Calculated properties

Calculations on VNbCSn in P-6m2 with PBEsol+DMFT yield a largest local d moment surviving at long times in the paramagnet of 0.241 μ_B, a highest instantaneous on-site magnetic moment of the d electrons of 1.839 μ_B and a m*/m_band of 1.210.
Calculations on Sr8RuPt3 in Pm-3m, cubic with DFT (PBEsol) yield a lowest ω_opt(Γ) (< 0 if imaginary) of -28.25 cm^-1.
Calculations on MgLu2SiO6 in I4/m, tetragonal with DFT (r2SCAN) yield a CBM effective mass of 0.72 mₑ.
With DFT (r2SCAN), we obtain for Ta4TiCN4 in P3m1, trigonal a formation energy of -1.17 eV per atom.
Calculations on ScPt2Zn in I4/mmm, tetragonal with PET-MAD-S 1.6 (machine-learned potential) (remark: without LO-TO splitting) yield a top zone-centre optical mode of 264 cm^-1.
Calculations on 1T-ZrTe2 (uniaxial [11-20] strain of +1%) with LDA (VWN) yield a density of states N(E) averaged over approximately EF ± 0.2 eV of 0.318 states/eV per atom and a mean carrier speed at the Fermi energy of 4.282 10⁵ m/s.
With DFT (LDA), we obtain for ZnSiSbAs in I2_12_12_1, orthorhombic a V/N of 23.7 Å³ per atom.
With HSE12s, we obtain for AgO2F6 in P-1, triclinic (at p = 1 GPa) a theoretical VBM–CBM gap of 3.27 eV.
Calculations on L21 TaFe2Al with LC-ωPBE yield a theoretical Eg^dir of 6.549 eV.
Calculations on CaAuZn2Si in I4mm, tetragonal (uniaxial [100] strain of -3.6%) with DFT (r2SCAN) yield a V/N of 18.3 Å³ per atom.
Calculations on SnTiO3 in P2_1/m, monoclinic ((010) in-plane biaxial strain of -1.2%) with r2SCAN+rVV10 yield a strain energy of 1.080 meV/atom and an average in-plane stress (tensile positive) of -1.063 GPa.
With DFT (PBEsol), we obtain for Mn2PtGe in P4/mmm (-3.6% uniaxial strain along [100]) a net magnetization of 1.22 Bohr magnetons per atom.
Calculations on In3Ga2AsP4 in Imm2, orthorhombic with DFT (r2SCAN) yield a reciprocal of the direction-averaged inverse hole effective mass of 0.183 mₑ.
Calculations on LaNbSe4 in P2/c, monoclinic with SevenNet-0+D3(BJ) (machine-learned potential) yield a lowest ω_opt(Γ) (< 0 if imaginary) of 36.33 cm^-1.
With HSE12s, we obtain for NiCuSn4 in P4/mmm, tetragonal a lowest ω_opt(Γ) (< 0 if imaginary) of 63.66 cm^-1.
With HISS, we obtain for BiSb3 in R-3m, rhombohedral a theoretical VBM–CBM gap of 0.00 eV.
Calculations on Na2HOBr in P21/m with r2SCAN+D4 yield a mean electronic dielectric constant ε∞ of 2.567 and a direction-averaged n(0) of 1.602.
With GFN1-xTB (tight binding), we obtain for Ga2Al2BP5 in R3m a C44 of 37.12 GPa, a Hill-averaged Poisson ratio of 0.293, a Vickers hardness HV from an empirical formula of 5.844 GPa, a polycrystalline longitudinal sound velocity of 6.660 km s⁻¹, a transverse acoustic velocity vT in polycrystalline form of 3.602 km s⁻¹ and a Debye temperature from elastic wave velocities of 441.0 K.
Experiment gives unstrained SrCuO2 (Cmcm) a highest zone-centre phonon of 580 cm⁻¹ (single crystal, polarized far-infrared reflectivity fit). With DFT (PBEsol), we obtain for SrCuO2 in Cmcm (+3.6% shear strain between [010] and [001]) (remark: without LO-TO splitting) a top zone-centre optical mode of 578 cm^-1.
Calculations on ZrVGe in P4/nmm, tetragonal with HSE12 yield a theoretical VBM–CBM gap of 0.00 eV.
With HSEsol, we obtain for MgScTa in I4mm, tetragonal a density of states N(E) averaged over approximately EF ± 0.2 eV of 0.350 states/eV per atom and a mean carrier speed at the Fermi energy of 3.226 10⁵ m/s.
When unstrained Li2Te (Fm-3m) is measured, the volume is 22.93 Å³/atom (diffraction). With hybrid DFT (HSE06), we obtain for antifluorite Li2Te in Fm-3m, cubic ((001) in-plane biaxial strain of -1.5%) a V/N of 22.2 Å³ per atom.
With PET-OMAD-S (machine-learned potential), we obtain for Ga2AlAsSe2S in Cm a transverse acoustic velocity vT in polycrystalline form of 2.290 km s⁻¹ and a Debye temperature from elastic wave velocities of 263.4 K.
Calculations on Zn6TiO8 in Fm-3m, cubic (uniaxial [111] strain of +0.75%) with DFT (PBEsol) (remark: without LO-TO splitting) yield a top zone-centre optical mode of 610 cm^-1.
Calculations on CaAuAs in P-6m2, hexagonal with MN12-SX yield a theoretical VBM–CBM gap of 0.00 eV.
With DFT (PBEsol), we obtain for CaZn5Te6 in P3m1, trigonal (remark: doubtful) a mean electronic dielectric constant ε∞ of 8.213 and a direction-averaged n(0) of 2.866.
With DFT (PBEsol), we obtain for PbLu2O4 in Cmcm a CBM effective mass of 0.42 mₑ.
Calculations on AgInSn in Amm2, orthorhombic with DFT (PBEsol) yield a density of states N(E) averaged over approximately EF ± 0.2 eV of 0.390 states/eV per atom, a mean carrier speed at the Fermi energy of 10.10 10⁵ m/s, an isotropic shear modulus μ (Hill approximation) of 17.11 GPa, an E_VRH of 47.10 GPa, an orientationally averaged unscreened plasma frequency of 7.891 eV and a direction-averaged ρλ of 9.791 10⁻¹⁶ Ω m².
With PET-OMAD-S (machine-learned potential), we obtain for Ag4Al in I4/m, tetragonal a formation energy of -0.06 eV per atom.
In experiments on BeTe (F-43m), the band gap is 2.7 eV (zincblende). With DD-r2SCANH, we obtain for BeTe in F-43m a theoretical VBM–CBM gap of 3.03 eV.
When FeSe2 (marcasite-type orthorhombic, Pnnm) at ambient pressure is measured, the bulk modulus is 121.6 GPa (single crystal, 300 K, single-crystal X-ray microdiffraction in diamond anvil cell). With DFT (PBEsol), we obtain for marcasite-type FeSe2 in Pnnm (at 8 GPa) a bulk modulus B of 176 GPa.
Calculations on pyrite-type RuS2 in Pa-3 (at 6 GPa) with DFT (PBEsol) yield a Hill-averaged Poisson ratio of 0.244, a polycrystalline longitudinal sound velocity of 7.963 km s⁻¹, a transverse acoustic velocity vT in polycrystalline form of 4.635 km s⁻¹ and a Debye temperature from elastic wave velocities of 634.1 K.